| Formula | Space group | System | Theory | Remark | Result | observed |
|---|---|---|---|---|---|---|
| ZrAl₅C₆ | C2/m | - | LAK | - | density of states within about 0.4 eV of the Fermi level 0.496 states/eV per atom | - |
| Sn₂Si₃ | Imm2 | using the Ge₂Si₃ cell parameters | r2SCAN | - | mean distance to the nearest neighbour 2.358 Å; mean distance from the Sn site to its 4 nearest neighbours 2.471 Å | - |
| cubic Laves phase LuAl2 | Fd-3m | +1.5% biaxial strain in the (001) plane | PW91 | - | calculated band gap 0.00 eV | unstrained LuAl2 (C15 (Cu2Mg type), Fd-3m): band gap = 0 eV (a metal, no gap) |
| GaAl₃N₄ | P4̄m2 | at a pressure of 5 GPa | PBEsol | - | lattice constant a 3.095 Å; lattice constant c 8.723 Å; density 4.107 g/cm³; mean distance to the nearest neighbour 1.886 Å; shortest distance from N to its first shell of neighbours 1.877 Å; longest distance from N to its first shell of neighbours 1.928 Å | - |
| ZrPtSb₂Cl₂ | P2/m | - | optB88-vdW | doubtful: it includes the strain energy of another functional's geometry | energy of formation -0.48 eV/atom | - |
| SrPbRu₂O₆ | Imm2 | - | PBE | - | net moment 0.36 μB/atom | - |
| orthorhombic iridium monosilicide | - | sheared by +2.25% between the [100] and [010] axes | PBE | - | lowest optical phonon at the zone centre (negative if imaginary) 80.60 cm⁻¹ | - |
| Al₅PAs₃Sb | Cm | - | PET-MAD-S 1.6 (machine-learned potential) | - | elastic Debye temperature 376.5 K | - |
| NiSi (nickel monosilicide) | Pmmn | ε_[100] = -2.25%, uniaxial | PBEsol | - | lowest optical phonon at the zone centre (negative if imaginary) 174.1 cm⁻¹ | - |
| MnP-type iron monophosphide | - | - | PBEsol | - | lattice constant a 5.103 Å; lattice constant b 3.007 Å; lattice constant c 5.716 Å; density 6.575 g/cm³; mean distance to the nearest neighbour 2.207 Å; shortest distance from P to its first shell of neighbours 2.207 Å | a = 5.197, b = 3.099, c = 5.794 Å (orthorhombic MnP-type, 300 K, Pnma setting, diffraction, on the paper's own axes), density = 6.07 g/cm³ (MnP type, 298 K) |
| rock-salt SiC | Fm-3m | - | PBE | - | volume 8.3 Å³/atom | SiC (R3m): volume = 10.33 Å³/atom (diffraction) |
| Mg₄HgTe₅ | Imm2 | - | PET-MAD-S 1.6+D3(BJ) (machine-learned potential) | - | energy of formation -0.89 eV/atom | - |